Computed values

CuInF4 (space group No. 12), -1.6% biaxial strain in the (001) plane by PBE0 (remark: doubtful: the step to a band edge, which was taken from another method's bands, may not hold here) => calculated minimum direct band gap 1.589 eV
3R-MoTe2 (space group No. 160), at 1 GPa by rev-vdW-DF2 => calculated minimum direct band gap 1.092 eV; vs experiment: MoTe2 (P63/mmc) at ambient pressure: smallest direct gap = 1.03 eV (room-temperature photoluminescence)
CSi7 (space group No. 160) by GFN1-xTB (tight binding) (remark: doubtful: the gap is so narrow that the bands may be crossed or inverted) => calculated minimum direct band gap 0.095 eV
Sb2TeSe (space group P3m1) by HSE => calculated minimum direct band gap 0.231 eV
Al2CS (space group P3m1), -1.6% biaxial strain in the (11-20) plane by HSE => calculated minimum direct band gap 3.285 eV
GeBiSbSe4, nanosheet by GGA-PBEsol => calculated minimum direct band gap 0.888 eV
Bi2O2Se (space group No. 160), on the lattice of Bi2O2Te by HSE06@PBE => calculated minimum direct band gap 1.754 eV
ScAlN2 (space group P3m1), at 10 GPa by PBE0 => calculated minimum direct band gap 4.025 eV
Ga2BP3 (space group No. 156) by HSE => calculated minimum direct band gap 1.704 eV
GaP by GW (G0W0@PBE) => calculated minimum direct band gap 2.701 eV; vs experiment: smallest direct gap = 2.9 eV (0 K)
GaS (space group P-6m2), -1.5% biaxial strain in the (0001) plane by PBE0 => calculated minimum direct band gap 3.594 eV; vs experiment: unstrained GaS (hexagonal, P63/mmc): smallest direct gap = 3.05 eV
LaYAl2O6 (space group I-42m), -3.6% biaxial strain in the (001) plane by revTPSS => calculated minimum direct band gap 3.234 eV
SnHfO4 (space group No. 65) by HSEsol => calculated minimum direct band gap 3.963 eV
HfO2 (space group No. 12), -1.6% biaxial strain in the (100) plane by HSE06@PBE => calculated minimum direct band gap 7.148 eV; vs experiment: unstrained HfO2 (monoclinic, P21/c): smallest direct gap = 5.61 eV (powder, 300 K, diffuse reflectance)
BaSrTi2O6 (space group Pm), +0.8% biaxial strain in the (100) plane by GGA-PBEsol => calculated minimum direct band gap 2.283 eV; vs experiment: BaSrTi2O6 (alloy, Pm-3m): smallest direct gap = 3.96 eV (film, optical transmittance)
Li2AgCl3 (space group No. 71), +2.4% biaxial strain in the (100) plane by GGA-PBEsol => calculated minimum direct band gap 3.331 eV